Task: estimate the PET-MAD-S 1.6 (machine-learned potential) result for MoWPt4 (space group C2/m).
Answer: energy of formation -0.36 eV/atom

Q: What does PET-OMAD-S (machine-learned potential) give for CaZnSi (space group P6<sub>3</sub>/mmc, No. 194) (-2.25% biaxial strain in (0001), no Poisson relaxation)?
A: The energy relative to the unstrained cell is 12.25 meV/atom and the mean in-plane stress, positive in tension is -4.615 GPa.

Q: What does mBJ give for CuAu-ordered In<sub>0.5</sub>Ga<sub>0.5</sub>P (space group P-4m2, No. 115) (+2.4% biaxial strain in (001), no Poisson relaxation)?
A: The hole mass (harmonic mean over directions) is 0.267 m_e.

Q: What does EAM (force field) give for Pd<sub>3</sub>Al<sub>5</sub> (space group Pmmm, No. 47) (remark: doubtful: it relaxed to a cell whose proportions differ from the given one's by over 8%)?
A: The volume is 15.9 Å³/atom.

Task: estimate the DFT-r2SCAN result for Zr<sub>2</sub>S<sub>3</sub> (space group C2/m, No. 12) (-2.25% [100] uniaxial strain).
Answer: lattice constant a 6.147 Å, lattice constant b 10.94 Å, lattice constant c 6.392 Å, density 4.560 g/cm³, mean distance to the nearest neighbour 2.535 Å and shortest distance from Zr to its first shell of neighbours 2.530 Å
When unstrained Zr2S3 (phase not stated) is measured, the density is 4.29 g/cm³.

Task: estimate the DFT-r2SCAN result for Li<sub>7</sub>Ga (space group P-1, No. 2).
Answer: computed band gap 0.00 eV

Task: estimate the rMGGAC result for In2CS (space group P-4m2).
Answer: hole mass (harmonic mean over directions) 0.256 m_e

Q: What does DFT-r2SCAN give for PdFe (space group Pm-3m, No. 221) (remark: not the ground state; without LO-TO splitting)?
A: The top optical phonon is 180 cm-1.

Task: estimate the G0W0+BSE result for C<sub>4</sub>H<sub>4</sub>O<sub>2</sub> (space group P2<sub>1</sub>, No. 4) (under biaxial strain of +1% in the (001) plane).
Answer: binding energy of the lowest direct exciton 2.898 eV, energy of the lowest bright exciton 5.374 eV and refractive index at 589 nm with excitons 1.591

Q: What does DFT-r2SCAN give for TaWCo<sub>3</sub>Cu (space group R3m, No. 160)?
A: The volume is 12.8 Å³/atom.

Q: What does PET-OMat-S (machine-learned potential) give for Hg<sub>5</sub>ZnSe<sub>5</sub>Te (space group P3, No. 143)?
A: The volume is 30.5 Å³/atom.

Task: estimate the DFT-HSE06 result for Sr<sub>3</sub>Al<sub>3</sub>Ge<sub>2</sub>NbO<sub>14</sub> (space group P321, No. 150).
Answer: density 4.413 g/cm³, mean distance to the nearest neighbour 1.862 Å, lattice constant a 8.330 Å, lattice constant c 5.046 Å and mean distance from the Al site to its 4 nearest neighbours 1.774 Å

Task: estimate the rev-vdW-DF2 result for CdGeMg<sub>2</sub>O<sub>4</sub> (space group Pmm2, No. 25) (fixed CdSnMg<sub>2</sub>O<sub>4</sub> cell).
Answer: computed band gap 0.55 eV

Task: estimate the DFT-HSE06 result for Zn2Si (space group Fm-3m).
Answer: computed band gap 0.00 eV

Q: What does DFT-PBEsol give for LiTlO (space group Pmmn, No. 59)?
A: The density is 7.762 g/cm³, the mean distance to the nearest neighbour is 2.072 Å, the lattice constant a is 3.319 Å, the lattice constant b is 3.552 Å, the lattice constant c is 8.250 Å and the mean distance from the Li site to its 4 nearest neighbours is 1.983 Å.

Q: What does DFT (LDA) give for NiAl<sub>3</sub> (space group P6<sub>3</sub>/mmc, No. 194)?
A: The volume is 13.8 Å³/atom.

Task: estimate the DFT-HSE06 result for Sc4RhCo2Zn (space group R-3m) (remark: doubtful: a missing or small moment may come from starting with too little spin, or none).
Answer: density of states within about 0.2 eV of the Fermi level 0.300 states/eV per atom

Q: What does DFT-PBEsol give for ScMnSi (space group Pnma)?
A: The density of states within about 0.4 eV of the Fermi level is 0.836 states/eV per atom and the largest spin moment on one atom is 1.971 μB.

Task: estimate the DFT-PBEsol result for Ba<sub>2</sub>AlBiO<sub>6</sub> (space group Fm-3m, No. 225).
Answer: volume 13.3 Å³/atom

Q: What does PBEsol+DMFT give for NiCo<sub>5</sub>Ge<sub>3</sub> (space group P6<sub>3</sub>/mcm, No. 193) (2 GPa)?
A: The largest lasting moment of a d shell in the paramagnet is 0.354 μB, the largest instantaneous moment of a d shell is 1.450 μB and the mass enhancement of the quasiparticles is 1.599.

Q: What does DFT-r2SCAN give for Ba<sub>3</sub>SrRh<sub>2</sub>O<sub>8</sub> (space group P-3m1, No. 164)?
A: The largest spin moment on one atom is 0.559 μB.

Q: What does DFT-PBEsol give for CuCNS (space group P6<sub>3</sub>mc, No. 186) (-0.8% [1-100] uniaxial strain)?
A: The computed band gap is 1.87 eV.
Experimentally, unstrained CuCNS (P63mc) has a band gap of 3.6 eV.

Q: What does DFT-PBEsol give for Cr<sub>3</sub>W<sub>6</sub>Re<sub>2</sub> (space group C2/m, No. 12)?
A: The energy of formation is 0.11 eV/atom.

Task: estimate the DFT-PBEsol result for NiAgCu<sub>6</sub> (space group P2/m, No. 10) (5 GPa).
Answer: volume 11.6 Å³/atom

Task: estimate the DFT-PBEsol result for TiCoRhSi (space group Cmmm, No. 65) (5 GPa).
Answer: computed band gap 0.00 eV

Task: estimate the DFT-PBEsol result for AgBi<sub>2</sub>F<sub>8</sub> (space group C2/m, No. 12) (10 GPa).
Answer: volume 11.9 Å³/atom

Task: estimate the rSCAN result for orthorhombic CsPbBr<sub>3</sub> (-1.6% [010] uniaxial strain).
Answer: onset of strong absorption (10 per μm) 4.169 eV, reflectance at 589 nm 12.66 %, refractive index at 589 nm 2.104, extinction coefficient at 589 nm 0.000, refractive index at 193 nm 1.239 and extinction coefficient at 193 nm 1.469

Task: estimate the AM05 result for Na2ZnSnSe4 (space group I-42m).
Answer: volume 23.7 Å³/atom

Task: estimate the PET-OMat-S (machine-learned potential) result for TiTa (space group Pmmn, No. 59).
Answer: volume 17.8 Å³/atom

Q: What does DFT-PBEsol give for Ir<sub>3</sub>Co (space group I4/mmm, No. 139)?
A: The lattice constant a is 3.747 Å, the lattice constant c is 7.517 Å, the density is 20.00 g/cm³, the mean distance to the nearest neighbour is 2.650 Å, the shortest distance from Co to its first shell of neighbours is 2.650 Å and the longest distance from Co to its first shell of neighbours is 2.654 Å.

Task: estimate the DFT-HSE06 result for Ta4Ni (space group I4/m).
Answer: volume 16.7 Å³/atom

Task: estimate the DFT (LDA) result for Nb<sub>3</sub>Al<sub>2</sub> (space group P4/mbm, No. 127) (10 GPa).
Answer: density of states within about 0.2 eV of the Fermi level 0.376 states/eV per atom